Simulation summary

r²SCAN predicts that N<sub>2</sub>ScTi in #123 (at 10 GPa) (remark: without LO-TO splitting) has a highest optical phonon frequency at Γ of 636 cm-1.

MACE-MPA-0 (machine-learned potential) predicts that GaIn<sub>2</sub>P<sub>3</sub> in #8 has a Debye characteristic temperature from elastic data of 310.8 K.

GGA-PBE gives Ge<sub>3</sub>HfN<sub>8</sub>Si<sub>2</sub> in #6 (remark: doubtful) a formation energy from the elements of -0.55 eV/atom.

RPBE gives AlFe in #221 a density of states N(E) averaged over approximately E<sub>F</sub> ± 0.2 eV of 1.116 states/eV per atom, a DOS spin polarization near E<sub>F</sub> of -76.48 % and a maximum local spin moment of 0.771 μB. When it is measured, the ordered moment is 0 μB (for Fe).

r²SCAN+rVV10 predicts that Re<sub>3</sub>S<sub>6</sub>Se<sub>2</sub>Sn in #6 (remark: doubtful: it includes the strain energy of another functional's geometry) has a formation energy from the elements of -0.32 eV/atom.

SCAN predicts that BaKNbO<sub>6</sub>Zr in #216 has a calculated VBM–CBM gap of 2.86 eV.

GGA-PBEsol predicts that bcc Ta has an elastic stiffness coefficient c<sub>44</sub> of 75.91 GPa, a VRH Poisson's ratio of 0.349, a polycrystalline longitudinal elastic wave velocity v<sub>l</sub> of 4.198 km/s, a S-wave velocity of the polycrystalline material of 2.024 km/s and a Debye characteristic temperature from elastic data of 259.9 K. In the lab, it shows a C44 of 82 GPa (bcc, 300 K, adiabatic), a Poisson's ratio of 0.35 (body-centered cubic), a longitudinal speed of sound of 4159 m/s (293 K), a transverse speed of sound of 2 km/s (293 K) and a Debye temperature of 230 K (bcc, calorimetric).

GGA-PBEsol predicts that ordered W<sub>0.5</sub>Mo<sub>0.5</sub>O<sub>3</sub> in #123 (at 6 GPa) has a density of states N(E) averaged over approximately E<sub>F</sub> ± 0.2 eV of 0.078 states/eV per atom.